In experiments on AlN (F-43m), the smallest direct gap is 5.93 eV (film, spectroscopic ellipsometry). When cubic AlN in F-43m (+4.5% uniaxial strain along [001]) is calculated with DFT-PBEsol, the calculated minimum direct band gap is 3.827 eV. We ran DFT-HSE06 on ordered Sc$_{0.5}$Al$_{0.5}$N in I4$_1$/amd (+1.5% biaxial strain in the (001) plane) and found that its calculated minimum direct band gap is 2.140 eV. When I$_3$PbRb in I4/mcm (on the lattice of CsPbI3) is calculated with DFT-HSE06, the calculated minimum direct band gap is 2.168 eV. Experiment gives O2Zr (tetragonal, P42/nmc) a smallest direct gap of 5.87 eV (film, nanostructure, 5 nm layers in Al2O3 nanolaminate, Al2O3 absorption subtracted, optical transmission and reflection). We ran DD-RSH-CAM on t-O$_2$Zr (at 20 GPa) and found that its calculated minimum direct band gap is 6.794 eV. When In$_2$S$_4$Sr in I422 is calculated with DFT-HSE06, the calculated minimum direct band gap is 3.321 eV and the hole effective mass (harmonic mean over directions) is 0.883 m_e. We ran DFT-HSE06 on ordered Mg$_{0.4}$Cd$_{0.4}$Hg$_{0.2}$Se$_{0.2}$Te$_{0.8}$ in Cm and found that its calculated minimum direct band gap is 1.591 eV. When AgGaHg$_2$Te$_4$ in I-42m (+1.2% biaxial strain in the (001) plane) is calculated with DFT-HSE06, the calculated minimum direct band gap is 0.499 eV, the E(ε) − E(0) is 1.247 meV atom⁻¹ and the average in-plane stress (σ$_{xx}$ + σ$_{yy}$)/2 (tensile > 0) is 0.525 GPa. We ran PBEsol+D3(BJ) on K3Au2Br in P4/mmm and found that its calculated minimum direct band gap is 1.651 eV. We ran r2SCANh on Al4PAsSb2 in Amm2 (on the lattice of Ga4PAsSb2) and found that its calculated minimum direct band gap is 1.447 eV. When BeO$_2$ in Pa-3 is calculated with DFT-r2SCAN, the calculated minimum direct band gap is 5.115 eV. We ran mBEEF on tetragonal CaO$_4$W (+2% uniaxial strain along [001]) and found that its calculated minimum direct band gap is 4.575 eV. We ran DFT-HSE06 on HRbS in Cmcm and found that its calculated minimum direct band gap is 4.145 eV. We ran DFT-HSE06 on Cd$_2$S$_3$Se$_3$Zn$_4$ in P3m1 (-0.5% biaxial strain in the (10-10) plane) and found that its calculated minimum direct band gap is 1.730 eV, its E(ε) − E(0) is 0.389 meV atom⁻¹ and its average in-plane stress (σ$_{xx}$ + σ$_{yy}$)/2 (tensile > 0) is -0.540 GPa. When Br$_3$CsPb in R-3c (+1.5% biaxial strain in the (0001) plane) is calculated with DFT-HSE06, the calculated minimum direct band gap is 2.623 eV, the E(ε) − E(0) is 1.674 meV atom⁻¹ and the average in-plane stress (σ$_{xx}$ + σ$_{yy}$)/2 (tensile > 0) is 0.433 GPa. When NbS$_5$V in Pnma is calculated with HISS (remark: doubtful), the calculated minimum direct band gap is 0.342 eV. We ran HSE06+D3 on O in Cmcm (at 3 GPa) and found that its calculated minimum direct band gap is 2.085 eV. We ran B3PW91 on BaNaSb in P4/nmm (on the lattice of NaBaAs) and found that its calculated minimum direct band gap is 1.229 eV. Experimentally, unstrained PbS0.5Se0.5 (alloy, Fm-3m) has a band gap of 0.33 eV (300 K). When Pb2SSe in C2/m (-1% biaxial strain in the (001) plane) is calculated with DFT-r2SCAN, the calculated minimum direct band gap is 0.625 eV. We ran HSE06+D3(BJ) on Au$_4$H$_4$S$_3$Se in Cm (-2.4% biaxial strain in the (100) plane) and found that its calculated minimum direct band gap is 2.078 eV. When Ga$_5$InP$_6$ in P-4m2 (on the lattice of InGa5As6) is calculated with DFT-HSE06, the calculated minimum direct band gap is 1.490 eV. We ran DD-RSH-CAM on AgGa$_2$NaS$_2$Te$_2$ in C2 and found that its calculated minimum direct band gap is 2.576 eV. When In3GaSe4 in R3m (+1.5% biaxial strain in the (0001) plane) is calculated with r2SCAN+D3(BJ), the calculated minimum direct band gap is 0.499 eV. When AuBa$_2$N in R-3m is calculated with DFT-HSE06, the calculated minimum direct band gap is 1.278 eV. We ran GW (G0W0@HSE06) on Mg$_2$Se$_5$TeZn$_4$ in P3m1 and found that its calculated minimum direct band gap is 2.236 eV.